Crystal, Space group, Case, experiment, Functional, Remark, Result
NiSi2, Fm-3m, -, -, r2SCAN, -, compression modulus 163 GPa
Hg₂SnSiAs₄, I-4, -, -, r2SCAN, -, "phonon mean free path at which the normalized cumulative κ_L reaches 0.5 (BTE with r2SCAN, T = 300 K) 18.0 nm; proportion of heat-carrying phonon scattering due to four-phonon interactions in an r2SCAN BTE calculation at room temperature 31.2 %"
ScReAl, Imma, (013) facet, -, r2SCAN, -, vacuum work function 4.21 eV
AIS (AgInS₂), Pna2₁, -, -, HSE06, -, smallest HSE06 direct gap between the first and second conduction bands near the band edge (up to 5 eV) 1.41 eV
NaLaZr₂O₆, Imm2, -, -, DD-r²SCANH with spin-orbit coupling, -, DD-r2SCANH minimum direct gap minus fundamental gap 0.10 eV
β-boric oxide, Cmc2₁, -, B2O3 (phase not stated): band gap = 9.0 eV, DD-RSH-CAM, -, calculated E_g 12.96 eV
Ba₂BiNbO₆, R-3, -, -, r²SCANh, with spin-orbit coupling, energy relative to the most stable decomposition products 42 meV atom⁻¹
UGeTe₄, Cmc2₁, -, -, r2SCAN, -, V/N 34.0 Å³/atom
LaWBO₆, P2₁, -, -, r2SCAN, -, G 40 GPa; E 106 GPa
CdSbSe₂Cl, C2/m, -, -, r²SCAN+rVV10, -, ΔH_f -0.71 eV atom⁻¹
Cu2ZnSiS4, Pmn21, -, "volume = 18.26 Å³/atom (296 K, diffraction)", r²SCAN+rVV10, -, V/N 17.7 Å³/atom
Pb(BF₄)Cl, Pmn2₁, -, -, DD-r²SCANH with spin-orbit coupling, -, DD-r2SCANH minimum direct gap minus fundamental gap 0.02 eV
wurtzite-derived Zn₂PN₃, -, -, -, the Bethe-Salpeter equation for an X-ray absorption spectrum (on r²SCAN's bands), at one of N's 2 sites, BSE absorption cross-section at the first N K-edge peak 3.13 Mb
Y6TaO12, R-3, -, -, r²SCAN+rVV10, -, mass per unit volume 5.90 g cm⁻³; energy relative to the most stable decomposition products 23 meV atom⁻¹; crystal binding energy relative to isolated atoms 7.32 eV atom⁻¹; N(E_F) 0.44 per eV per atom
Ni₂ZrGe, P6₃/mmc, -, -, r2SCAN, -, G 85 GPa; E 221 GPa
Mg₃MoN₄, Pmn2₁, -, -, HSE06, -, calculated E_g 4.26 eV